First-principles data

Pb2CdO2Br2 (space group C2/m) | r²SCAN+rVV10 | in-plane electron effective mass: 0.34 m0 | m*_DOS (electrons): 0.82 m0 | effective conduction band density of states (300 K): 1.8e+19 cm⁻³ | energy distance from the lowest conduction band to the next: 0.56 eV | effective hole mass: 1.2 m0 | in-plane hole effective mass: 1.2 m0
dipotassium imidodisulfate (K2NHS2O6) (space group C2/c) | r2SCAN meta-GGA | V/N: 13.9 A^3/atom [experiment: volume = 13.85 Å³/atom (diffraction)]
MnSbS2Cl (space group Pnma) | r²SCAN+rVV10 | energy offset ΔE to the next same-spin valence band: 0.00 eV
zinc chromate (ZnCrO4) (space group Cmcm) | r2SCAN meta-GGA | hole effective mass along the a axis: 1.5 m0 | hole eff. mass (c direction): 1.7 m0 | hole effective mass along the b axis: 1.7 m0
In(TeO3)Br (space group P21/c) | r²SCAN+rVV10 shifted to the HSE06 gap | lowest photon energy with direct absorption coefficient α_dir ≥ 1 μm⁻¹: 4.31 eV | calculated absorption onset relative to the band gap: 0.12 eV | lowest photon energy with direct absorption coefficient α_dir ≥ 10 μm⁻¹: 4.68 eV | absorption coefficient at 589 nm from direct transitions: 0.00 per μm | maximum theoretical PV efficiency for a 0.5-micrometer-thick absorber (direct absorption only): 0.0 %
Pd3PtB (space group Imma) | r2SCAN meta-GGA | Bader volume averaged over Pd sites: 15.4 Å^3 | Bader volume averaged over Pt sites: 17.4 Å^3 | Bader volume averaged over B sites: 5.3 Å^3
Fe17Ni12 (space group I-43m) | r2SCAN meta-GGA | 3d-projected local density of states at the Fermi level per eV per iron atom: 0.63 | 3d-projected local density of states at the Fermi level per eV per nickel atom: 0.57
CaGe (space group Cmcm) | r2SCAN meta-GGA | bare Drude plasma energy: 2.95 eV | smallest eigenvalue of the unscreened plasma frequency tensor: 2.07 eV | ħω of the lowest plasmon: 13.17 eV | solar absorptance at zero transmittance: 62 % | visible light transmittance of a 10 nm film: 30 % | spectral width of the indefinite-permittivity range: 0.01 eV
Ni2IrB (space group Cmcm) | r2SCAN meta-GGA | volume magnetization μ_0M: 0.19 T | P(E_F): -36 %
MgZnZrO4 (space group Imma) | r2SCAN meta-GGA | enthalpy of formation: -2.84 eV per atom
LiIrPbH6 (space group F-43m) | r2SCAN meta-GGA | m_e*: 0.49 m0
Hf3Ti2Bi4 (space group C2/m) | r2SCAN meta-GGA | abs(m_spin) on Ti (SOC): 0.81 μ_B
HfNbGa (space group P4/nmm) | r2SCAN meta-GGA | Bader volume averaged over Hf sites: 16.5 Å^3 | Bader volume averaged over Nb sites: 17.2 Å^3 | Bader volume averaged over Ga sites: 21.7 Å^3
hafnium pyrophosphate (HfP2O7) (space group P21/c) | r²SCAN shifted to the HSE06 gap | RI at 589 nm (along b): 1.61 | refractive index at 589 nm normal to the ab plane: 1.61 | index of refraction along a at a wavelength of 589 nm: 1.63
YBiOS2 (space group P4/nmm) | r²SCAN+rVV10 | electron mass m* in the basal (ab) plane: 0.13 m0 | electron m* (∥ c): 8.2 m0
InGa7 (space group I4/mmm) | r2SCAN meta-GGA | crystallographic density D_x: 6.59 g/cm³
La2Ir9Al16 (space group Immm) | r2SCAN meta-GGA | average Bader charge of La: 1.56 e | average Bader charge of Ir: -3.82 e | average Bader charge of Al: 1.95 e
C4H8CuN2O4 (space group P21/c) | HSE06 hybrid DFT | calculated minimum direct band gap: 4.14 eV
Ba2Pt2Au (space group Immm) | r2SCAN meta-GGA | interband ε_2 at 0.5 eV: 15 | interband ε_2 at 0.75 eV: 18 | interband ε_2 at 1 eV: 23 | interband ε_2 at 1.25 eV: 19 | interband ε_2 at 1.5 eV: 14 | interband ε_2 at 2 eV: 11
YPdZn (space group P-62m) | r2SCAN meta-GGA | V/N: 19.5 A^3/atom
CsCl-type YbRh | r2SCAN meta-GGA | net spin moment: 0.29 μB per atom
Ca2Cu3ZnSn4 (space group P-4m2) | r2SCAN meta-GGA | λ at the reflectance dip: 580 nm | reflectivity at the dip wavelength: 44 %
C18H17BrN2O2 (space group P21) | r²SCAN+rVV10 | carbon 2p occupation number per atom: 2.7 | occupied C 2p band centre relative to the VBM: -5.27 eV | hydrogen 1s occupation number per atom: 0.6 | occupied H 1s band centre relative to the VBM: -6.17 eV | oxygen 2p occupation number per atom: 4.7 | occupied O 2p band centre relative to the VBM: -3.95 eV
MgRhZn4 (space group Pmma) | r2SCAN meta-GGA | V/N: 15.2 A^3/atom
Ag2(SO4)F (space group C2) | r²SCAN+rVV10 | stiffness matrix element C11: 124 GPa | stiffness matrix element C12: 46.5 GPa | stiffness matrix element C13: 64.5 GPa | stiffness matrix element C22: 105 GPa | stiffness matrix element C23: 54.9 GPa | stiffness matrix element C33: 86.6 GPa
aluminum arsenate (AlAsO4) (space group I41md) | r2SCAN meta-GGA | bulk modulus B_0: 233 GPa [experiment: AlAsO4 (trigonal, P3121): bulk modulus = 36 GPa]
Ba2CaB2S6 (space group C2/m) | r2SCAN meta-GGA | energy separation between the two highest valence bands: 0.00 eV
La4RhAgAu2 (space group R-3m) | r2SCAN meta-GGA | average Bader charge of La: 1.38 e | average Bader charge of Rh: -1.69 e | average Bader charge of Ag: -0.92 e | average Bader charge of Au: -1.46 e
La2Co3PtAs4 (space group P-4m2) | r2SCAN meta-GGA | density of electronic states at ε_F: 0.37 per eV per atom
Cs3Na2LaBr9 (space group P-3m1) | r²SCAN+rVV10 | enthalpy of formation: -1.86 eV per atom
CsCe2CuTe4 (space group Cmcm) | r²SCAN+rVV10 | abs(m_spin) on Ce (SOC): 1.04 μ_B
YMg2 (space group Fd-3m) | r2SCAN meta-GGA | interband ε_2 at 3 eV: 11 | interband ε_2 at 5 eV: 6.0